DFT results

| Formula | Space group | Case | Theory | Remark | Maximum zone-center phonon frequency (no LO-TO splitting) [cm⁻¹] | experiment |
|---|---|---|---|---|---|---|
| AgIn | P4/mmm | +3.6% biaxial strain in the (001) plane, other dimensions held | DFT-PBE | without LO-TO splitting | 105 | - |
| F$_{6}$KNaZn$_{2}$ | Fm$\bar{3}$m | at 12 GPa | DFT-PBE | without LO-TO splitting | 633 | - |
| rock-salt TaC | Fm-3m | - | SevenNet-l3i5 (machine-learned potential) | without LO-TO splitting | 495 | - |
| HfSc3N4 | Pm-3m | +3% uniaxial strain along [001] | DFT-r2SCAN | without LO-TO splitting | 550 | - |
| YGaAl2O6 | R32 | - | MACE-MPA-0 (machine-learned potential) | without LO-TO splitting | 746 | - |
| ScAlN2 | P3m1 | on the lattice of GaAlN2 | DFT-PBE | without LO-TO splitting | 865 | - |
| zinc-blende gallium(III) antimonide | - | - | DFT-PBEsol | without LO-TO splitting | 220 | highest zone-centre phonon 225.6 cm⁻¹ (zinc blende, Raman scattering) |
| Br$_{4}$CuNa$_{3}$ | P$\bar{4}$3m | - | MACE-MPA-0 (machine-learned potential) | without LO-TO splitting | 170 | - |
| wurtzite indium monoarsenide | - | - | DFT-r2SCAN | without LO-TO splitting | 212 | InAs (P63mc): highest zone-centre phonon 217.2 cm⁻¹ (nanostructure, 78 K, Raman scattering) |
| RbKAl₂H₈ (rubidium potassium aluminum hydride) | Cmmm | - | DFT-PBEsol | without LO-TO splitting | 1760 | - |
| CsKMgS2 | P-4m2 | - | PET-OMAD-S (machine-learned potential) | without LO-TO splitting | 277 | - |
| Cl$_{2}$CsK | R$\bar{3}$m | (0001) plane strained biaxially by +1% | DFT-PBEsol | without LO-TO splitting | 139 | - |
| Pb2ZrTiO6 | Pmm2 | - | MACE-MPA-0 (machine-learned potential) | doubtful: it relaxed to a cell whose proportions differ from the given one's by over 8%; without LO-TO splitting | 739 | - |
| Ba$_{2}$GaO$_{6}$Sb | P4/mmm | - | DFT-r2SCAN | without LO-TO splitting | 655 | - |
| chalcopyrite zinc germanium diarsenide | - | - | DFT (LDA) | without LO-TO splitting | 278 | highest zone-centre phonon 276 cm⁻¹ (room-temperature micro-Raman) |
| Al$_{3}$O$_{6}$Sc | R3 | +2.4% uniaxial deformation along [0001] | rigid-ion Morse (force field) | without LO-TO splitting | 858 | - |